Simulation summary

Q: What does r²SCAN+U give for CuScO5As [Pnma] (remark: the magnetic order is undecided)?
A: The net magnetization is 0.00 μB/atom.

Q: What does r2SCAN give for Ga2NbTiHf2 [P-3m1]?
A: The ΔHf is -0.41 eV atom⁻¹.

Task: estimate the r²SCAN+rVV10 result for PtO7N2 [P-3].
Answer: calculated energy band gap 0.66 eV

Q: What does a learned potential, harmonic, on a structure that the potential relaxed and DFT didn't give for Mo5O12 [Pbcn]?
A: The frequency of the softest zone-centre optic mode with a machine-learning interatomic potential (negative when imaginary) is 34 1/cm, the ω_max(Γ) (MLIP, no LO-TO splitting) is 927 1/cm, the phonon ω_min over cell-doubling q (ML potential, < 0 if imaginary) is 17 1/cm, the frequency of the most unstable phonon mode with a machine-learned interatomic potential (negative, or 0 if all modes are stable) is 0 1/cm, the upper limit of the phonon spectrum predicted by an ML potential is 927 1/cm and the ⟨ωph⟩ (ML potential) is 383 1/cm.

Q: What does r2SCAN give for CuIrTi6 [Fm-3m] (treated as non-magnetic)?
A: The density is 7.16 g/cc, the cohesive energy (E_coh) is 5.10 eV atom⁻¹ and the density of states at the Fermi energy is 1.339 per eV per atom.

Q: What does r2SCAN give for the (001) surface of Li5MgMn2N3S [Pc] (remark: perhaps lowered by a distortion)?
A: The surface energy per unit area is 1.05 J m⁻².

Q: What does r²SCANh give for FeLiSe2 [P3m1]?
A: The V/N is 23.3 Å³/atom.

Q: What does r2SCAN give for VSr2O4F [P21/c]?
A: The ΔHf is -3.31 eV atom⁻¹.

Task: estimate the r2SCAN result for ZnK2P [R-3m].
Answer: ΔHf -0.37 eV atom⁻¹

Task: estimate the PBEsol+DMFT at 600 K with a fixed double counting result for VSi6C6HS2 [P3m1].
Answer: magnetic-ion PDOS normalized to the total DOS at the poorer DMFT gap edge (0 when the gap is absent or determined by a wide band) 0.00 %

Task: estimate the r2SCAN result for ScLa2N3 [P1].
Answer: density 6.12 g/cc, energy above the convex hull of competing phases 81 meV/atom and cohesive energy (E_coh) 6.04 eV atom⁻¹

Task: estimate the r²SCAN, Reuss's bound at 300 K result for K2Sn2Se3 [P213].
Answer: r2SCAN Reuss-averaged bulk modulus at 300 K 17.0 GPa

Task: estimate the r²SCAN+rVV10 result for Fr2SrCaBi2 [Pmc21].
Answer: V/N 44.0 Å³/atom

Task: estimate the r2SCAN result for Zr2Ge [I4/mcm].
Answer: ΔHf -0.81 eV atom⁻¹

Task: estimate the r2SCAN result for LiAt [Fm-3m].
Answer: ΔHf -1.15 eV atom⁻¹

Q: What does r2SCAN give for AlMo3N5 [C2221]?
A: The ΔHf is -0.75 eV atom⁻¹.

Task: estimate the r²SCAN+Gutzwiller result for AlMn5Ti4 [P4/m].
Answer: quasiparticle mass renormalisation m*/m_DFT within the Gutzwiller approximation (GA) 1.18 and single-axis root-mean-square local moment of the most magnetic atom in the Gutzwiller approximation 1.82 μB

Q: What does r2SCAN give for MoCaSrO5 [P-1]?
A: The V/N is 14.0 Å³/atom.

Task: estimate the PBEsol result for Mn7Mo2Ti4 [R-3m].
Answer: shear elastic modulus 73 GPa and E 199 GPa

Q: What does r2SCAN give for WNbSrO6 [Pmn21] (remark: the magnetic order is undecided)?
A: The highest magnetic moment on any atom is 0.16 μB, the spontaneous magnetization is 0.04 T, the absolute spin polarisation at the Fermi level is 21 % and the energy of the lowest non-ferromagnetic order relative to the ferromagnetic state is 0.0 meV per magnetic atom.

Task: estimate the r2SCAN result for Cu3Si3B2 [P-1].
Answer: V/N 12.8 Å³/atom

Task: estimate the r²SCAN+U result for V2TiO5 [C2/c].
Answer: V/N 10.5 Å³/atom

Task: estimate the r2SCAN result for CoFeAs2 [Cm].
Answer: bulk modulus B0 59 GPa

As measured, Cu2Y2O5 (Pna21) has a volume of 13.14 Å³/atom (diffraction).
Q: What does r2SCAN give for Cu2Y2O5 [I41/amd]?
A: The V/N is 13.4 Å³/atom.